DFT results

At the r2SCAN+SOC level, monoclinic violet tungsten oxide (+0.75% biaxial strain in the (001) plane) shows a mean atomic volume of 13.3 Å^3/atom. In the lab, unstrained W18O49 (P2/m) shows a volume of 13.16 Å³/atom (diffraction).
At the r2SCAN+rVV10 level, HfNi (space group R-3m) (remark: doubtful: it includes the strain energy of another functional's geometry) shows a ΔE (vs. P31m phase) of 285.8 meV per atom.
At the HSEsol level, NbMoCr3C2 (space group Cm) (-1% uniaxial strain along [001]) (remark: doubtful: the average over energy may be far from the value at the Fermi level itself, and can even change the other way) shows a near-Fermi-level density of states (DOS, window half-width ≈ 0.2 eV) of 0.401 states/eV per atom.
At the PET-MAD-S 1.6 (machine-learned potential) level, MgGaB4 (space group P6/mmm) shows a mean atomic volume of 9.3 Å^3/atom.
According to PBEsol, CNORb (space group R3m) (remark: without LO-TO splitting) has a top zone-centre optical mode of 2191 1/cm.
According to SCAN, Ti2NbVSi4 (space group Pmmm) has a near-Fermi-level density of states (DOS, window half-width ≈ 0.2 eV) of 0.493 states/eV per atom.
According to PET-OMAD-S (machine-learned potential), Ga3HfPd4 (space group R-3m) (remark: without LO-TO splitting) has a top zone-centre optical mode of 224 1/cm.
According to rev-vdW-DF2, FNS3 (space group Pc) has a mean atomic volume of 20.0 Å^3/atom.
At the r2SCAN level, layered LiCrO2 (space group R-3m) (+0.8% uniaxial strain along [0001]) (remark: not the ground state) shows a total magnetic moment per atom of 0.75 μB per atom.
At the PET-MAD-S 1.6+D3(BJ) (machine-learned potential) level, S4SeTe3W4 (space group Cm) (-0.8% uniaxial strain along [010]) shows a mean atomic volume of 20.8 Å^3/atom.
At the r2SCAN level, GePt2Si2 (space group P6_3/mmc) (on the lattice of Pt2SnSi2) shows an average nearest-neighbor distance of 2.509 Å and a mean distance between the germanium site and the 6 closest atoms of 2.757 Å.
At the PBEsol level, Ag10Au2In3Sn (space group Pmmm) shows a ΔEf of -0.07 eV per atom.
According to BEEF-vdW, Ta3Zr (space group Fm-3m) (on the lattice of TiTa3) has a stiffness matrix element C44 of 68.42 GPa, a Poisson's ratio νH in the Hill approximation of 0.376, a polycrystalline longitudinal elastic wave velocity vl of 4.419 km s⁻¹, an aggregate shear-wave velocity VS of 1.967 km s⁻¹ and a Debye temperature from elastic constants of 252.2 K.
According to PBEsol, silicon diselenide (space group C222_1) has a mean atomic volume of 27.9 Å^3/atom. Experiment gives SiSe2 (Ibam) a volume of 28.28 Å³/atom (diffraction).
At the r2SCAN level, Be4SeTe4Zn (space group Imm2) shows a density of 5.061 g/cm3, an average nearest-neighbor distance of 2.426 Å, a cell parameter a of 3.998 Å, a b-axis length of 3.998 Å, a c-axis length of 28.36 Å and a mean distance between the beryllium site and the 4 closest atoms of 2.418 Å.
According to PBEsol, Al2MnO6Sn (space group R3) has a bulk elastic modulus of 189 GPa.
According to HSE12s+SOC, MoOs3 (space group Pmmn) (on the lattice of CrOs3) has a calculated band-gap energy of 0.00 eV.
According to LDA, AgAu3Cr2Ni2 (space group Fmmm) (remark: doubtful: it includes the strain energy of another functional's geometry) has a ΔEf of 0.29 eV per atom.
According to PET-MAD-S 1.6 (machine-learned potential), ZrNbHg6 (space group Amm2) has a bulk elastic modulus of 91 GPa.
According to r2SCAN+D3(BJ), C22H32O4 (space group P-1) has a mean atomic volume of 8.0 Å^3/atom.
According to PBEsol, B2 AlPd has a mean atomic volume of 14.1 Å^3/atom.
According to PBEsol, Co8Pt (space group I4/mmm) has a lowest zone-center optical phonon frequency (negative if imaginary) of 127.5 1/cm.
At the PBEsol level, HfIn5Pt (space group P4/mmm) shows a lowest zone-center optical phonon frequency (negative if imaginary) of 60.86 1/cm.
At the optB88-vdW level, Nb3Au (space group Pm-3n) shows a mean atomic volume of 18.0 Å^3/atom. Measurements on Nb3Au (Pm-3n) find a volume of 17.66 Å³/atom (diffraction).